ZrTi2NiSi4 (Pm), +3% shear strain between [100] and [010] | GGA-PBE | DOS within ~0.2 eV of EF: 0.577 states/eV per atom | energy difference ΔE with respect to the unstrained lattice: 2.878 meV atom⁻¹ | τ_shear: 2.060 GPa
SnBiSbSe4 (R3m), +2% uniaxial strain along [0001] | revTPSS | DOS within ~0.2 eV of EF: 0.439 states/eV per atom
Ge-IV | GGA-PBE | DOS within ~0.2 eV of EF: 0.197 states/eV per atom | shear modulus (VRH average): 36.05 GPa | Hill Young's modulus EH: 88.76 GPa | Poisson's ratio νH in the Hill approximation: 0.231 | Vickers hardness predicted by an empirical model: 5.444 GPa | polycrystalline P-wave velocity: 4.367 km s⁻¹; vs expt.: Ge (Fd-3m): Young's modulus = 130.3 GPa (298 K, quasi-isotropic), Poisson's ratio = 0.26 (296 K), longitudinal speed of sound = 5400 m/s; Ge (diamond, Fd-3m): shear modulus = 56.6 GPa (isotropic polycrystal average), Knoop hardness = 800 kgf/mm² (298 K)
rock salt CZr (Fm-3m) | AM05 | DOS within ~0.2 eV of EF: 0.154 states/eV per atom | average electron speed at the Fermi level: 5.637 10⁵ m/s | shear modulus (VRH average): 173.1 GPa | Hill Young's modulus EH: 417.4 GPa | elastic stiffness constant C11: 504.6 GPa | elastic stiffness constant C12: 102.7 GPa; vs expt.: shear modulus = 173 GPa (face-centred cubic), Young's modulus = 400 GPa (B1), C11 = 472 GPa (cubic, single crystal, 298 K), C12 = 100 GPa (rock salt (B1))
BaHfNbO6Sr (F-43m) | SCAN | DOS within ~0.2 eV of EF: 0.223 states/eV per atom
NbS2Se2W (P3m1) | r2SCAN meta-GGA | DOS within ~0.2 eV of EF: 0.444 states/eV per atom
Ir | optB88-vdW | DOS within ~0.2 eV of EF: 0.987 states/eV per atom | average electron speed at the Fermi level: 7.525 10⁵ m/s | free-carrier plasma energy averaged over all directions: 10.46 eV | direction-averaged ρλ: 3.708 10⁻¹⁶ Ω m²; vs expt.: Ir (Fm-3m): product of resistivity and mean free path = 3.8 10⁻¹⁶ Ω m² (film, 295 K, by Fuchs' model, Fuchs-Sondheimer fit of resistivity against thickness)
rock-salt TaC (Fm-3m), -2% biaxial strain in the (001) plane | GGA-PBE | DOS within ~0.2 eV of EF: 0.306 states/eV per atom | average electron speed at the Fermi level: 9.855 10⁵ m/s | energy difference ΔE with respect to the unstrained lattice: 25.53 meV atom⁻¹ | avg. in-plane stress (+ = tension): -19.07 GPa
Co6Pd (C2/m), -1% biaxial strain in the (100) plane | WC | DOS within ~0.2 eV of EF: 1.038 states/eV per atom | spin polarization around the Fermi energy: -71.92 % | largest local spin magnetic moment μ_spin: 1.696 μ_B
InNaO (P4/mmm), ε_biax = +2.4% in the (001) plane, all other strains zero | r2SCAN meta-GGA | DOS within ~0.2 eV of EF: 0.205 states/eV per atom | average electron speed at the Fermi level: 5.862 10⁵ m/s
Fe3PdN (Pm-3m), +3% biaxial strain in the (001) plane | GGA-PBE | DOS within ~0.2 eV of EF: 0.845 states/eV per atom | spin polarization around the Fermi energy: -63.27 % | largest local spin magnetic moment μ_spin: 2.607 μ_B
AgAl (Cmmm), in the IrAg lattice | DFT-LDA | DOS within ~0.2 eV of EF: 0.308 states/eV per atom | average electron speed at the Fermi level: 10.70 10⁵ m/s
C11b AlCr2, uniaxial [110] strain of +2%, laterally clamped | SCAN | DOS within ~0.2 eV of EF: 0.777 states/eV per atom | average electron speed at the Fermi level: 3.017 10⁵ m/s
Mn2P2Sr (P-3m1) | rev-vdW-DF2 | DOS within ~0.2 eV of EF: 0.705 states/eV per atom | spin polarization around the Fermi energy: 13.50 % | largest local spin magnetic moment μ_spin: 1.772 μ_B
BLaNNi (P4/nmm), under biaxial strain of +1.5% in the (100) plane | GGA-PBE | DOS within ~0.2 eV of EF: 0.456 states/eV per atom | energy difference ΔE with respect to the unstrained lattice: 3.511 meV atom⁻¹ | avg. in-plane stress (+ = tension): 2.986 GPa
PdPtSi2 (P21/m), -1.5% [100] uniaxial strain | GGA-PBE | DOS within ~0.2 eV of EF: 0.234 states/eV per atom
3R-AgNiO2, -0.8% [11-20] uniaxial strain | GGA-PBE | DOS within ~0.2 eV of EF: 0.519 states/eV per atom | average electron speed at the Fermi level: 2.268 10⁵ m/s | spin polarization around the Fermi energy: 76.00 % | largest local spin magnetic moment μ_spin: 0.730 μ_B | energy difference ΔE with respect to the unstrained lattice: 0.214 meV atom⁻¹ | uniaxial tensile stress (negative in compression): -0.724 GPa; vs expt.: unstrained AgNiO2 (2H delafossite, charge-ordered tripled cell, P6322): ordered moment = 1.552 μB (for Ni, 4 K, neutron powder diffraction)
BaCuGaP2 (I-4m2) | rev-vdW-DF2 (remark: doubtful) | DOS within ~0.2 eV of EF: 0.106 states/eV per atom
CGeSiSn (P3m1), +2.4% [0001] uniaxial strain | r2SCAN meta-GGA | DOS within ~0.2 eV of EF: 0.051 states/eV per atom
B2 MnNi, under biaxial strain of +2% in the (001) plane | r2SCAN meta-GGA | DOS within ~0.2 eV of EF: 0.486 states/eV per atom | average electron speed at the Fermi level: 4.938 10⁵ m/s | spin polarization around the Fermi energy: -35.02 % | largest local spin magnetic moment μ_spin: 3.857 μ_B | avg. in-plane stress (+ = tension): 3.800 GPa
C2MoSi (R3m) | GGA-PBE | DOS within ~0.2 eV of EF: 0.395 states/eV per atom | average electron speed at the Fermi level: 3.009 10⁵ m/s
CW (P63mc) | DFT-LDA | DOS within ~0.2 eV of EF: 0.240 states/eV per atom | average electron speed at the Fermi level: 3.691 10⁵ m/s
Hf2TiTe6 (P-3m1) | r2SCAN+D3(BJ) | DOS within ~0.2 eV of EF: 0.291 states/eV per atom
ordered Hf0.5Zr0.5N (R3m) | GGA-PBEsol | DOS within ~0.2 eV of EF: 0.339 states/eV per atom | average electron speed at the Fermi level: 6.309 10⁵ m/s | free-carrier plasma energy averaged over all directions: 5.155 eV | free-carrier plasma energy in the ab plane: 5.159 eV | unscreened plasma frequency along c: 5.148 eV | direction-averaged ρλ: 12.62 10⁻¹⁶ Ω m²